1. MnRu4Ga3 in R-3m: PBEsol (remark: not the ground state) volume per atom 13 Å³ per atom
2. Sc6N3SO2 in C2/m: GAM volume per atom 13 Å³ per atom
3. SrTa2O6 in Pbam: HISS volume per atom 13 Å³ per atom; vs expt.: SrTa2O6 (Pnma): volume = 13.12 Å³/atom (diffraction)
4. AlB3Sb4 in R3m: HSE06 volume per atom 20 Å³ per atom